Formula & Space group & Functional & Result & experiment \\
\hline
AlTaZrC & P6$_{3}$mc, #186 & DFT (r2SCAN) & bulk elastic modulus 168 GPa & - \\
Ir$_{2}$LuK$_{3}$O$_{9}$ & P6$_{3}$/mmc, #194 & DFT (r2SCAN) & nearest-neighbour Ir–O distance 1.87 Å; nearest-neighbour Lu–O distance 2.17 Å; nearest-neighbour K–O distance 2.87 Å & - \\
Au$_{2}$BaTe$_{2}$ & Pnma, #62 & hybrid DFT (HSE06) & computed minimum direct band gap 0.84 eV; computed energy gap including spin-orbit interaction 0.67 eV; computed lowest direct bandgap including spin-orbit interaction 0.67 eV & - \\
Al$_{2}$MgO$_{4}$ & R3m, #160 & hybrid DFT (HSE06) & computed minimum direct band gap 6.36 eV; computed energy gap including spin-orbit interaction 6.35 eV & - \\
Pd2Cu2Sb & R-3m & DFT (r2SCAN) & 4d-projected electron count per Pd site in the occupied bands 9.4; centre of gravity of the occupied Pd 4d states with respect to the Fermi energy -3.35 eV; 3d-projected electron count per Cu site in the occupied bands 9.8; centre of gravity of the occupied Cu 3d states with respect to the Fermi energy -2.80 eV; 5s-projected electron count per Sb site in the occupied bands 1.6; centre of gravity of the occupied Sb 5s states with respect to the Fermi energy -10.36 eV & - \\
CuPd$_{3}$Zr$_{8}$ & P4/mmm, #123 & DFT (r2SCAN) & Re(ε) at 633 nm -5.2; dielectric loss factor ε″ at 633 nm wavelength 29 & - \\
Cs$_{2}$SeS$_{2}$ & Cmc2$_{1}$, #36 & r2SCAN+rVV10 & average electron effective mass 0.61 mₑ & - \\
ZnCa$_{3}$ & Pnma, #62 & DFT (r2SCAN) & computed energy gap 0.00 eV & - \\
Hf$_{3}$Li$_{4}$S$_{8}$ & R$\bar{3}$m, #166 & r2SCAN shifted to the HSE06 gap & static index of refraction (electronic only) 2.48; high-frequency dielectric constant 6.16; refractive index at 589 nm 2.78; long-wavelength birefringence 0.244; birefringence Δn at 589 nm 0.472; optical absorption edge at 1 μm⁻¹ (direct transitions only) 2.21 eV & - \\
BaGe7P12 & R-3 & r2SCAN with spin–orbit coupling & band gap E$_{g}$ including spin-orbit coupling (r2SCAN) 1.28 eV & band gap 1.6 eV (powder, diffuse reflectance) \\
ZnPt$_{2}$Zr$_{2}$ & P4/mbm, #127 & DFT (r2SCAN) & λ$_{dip}$ (reflectance) 460 nm; reflectivity at the dip 47 % & - \\
CuNiSnS4 & Imma & DFT (r2SCAN) & magnitude of the spin contribution to the nickel magnetic moment in the presence of SOC 1.00 μ_B; total spin magnetization with SOC 1.00 μB per formula unit & - \\
Cu4OF5 & Pmn21 & DFT (r2SCAN) & heat of formation -1.44 eV atom⁻¹ & - \\
SnIr$_{4}$Sc$_{5}$ & P4/mmm, #123 & DFT (r2SCAN) & C11 262 GPa; C12 69.3 GPa; C13 81.2 GPa; C33 203 GPa; C44 45.9 GPa; C66 60.0 GPa & - \\
Ni$_{4}$Ti$_{3}$Sc & R$\bar{3}$m, #166 & DFT (r2SCAN) & average Bader volume of Sc 11.0 Å^3; average Bader volume of Ti 10.3 Å^3; average Bader volume of Ni 17.8 Å^3 & - \\
SnTi$_{2}$C MAX phase & P6$_{3}$/mmc, #194 & DFT (r2SCAN) & titanium 3d density of states at the Fermi energy per eV per titanium atom 0.71; tin 5s density of states at the Fermi energy per eV per tin atom 0.018; tin 5p density of states at the Fermi energy per eV per tin atom 0.19; carbon 2p density of states at the Fermi energy per eV per carbon atom 0.045 & - \\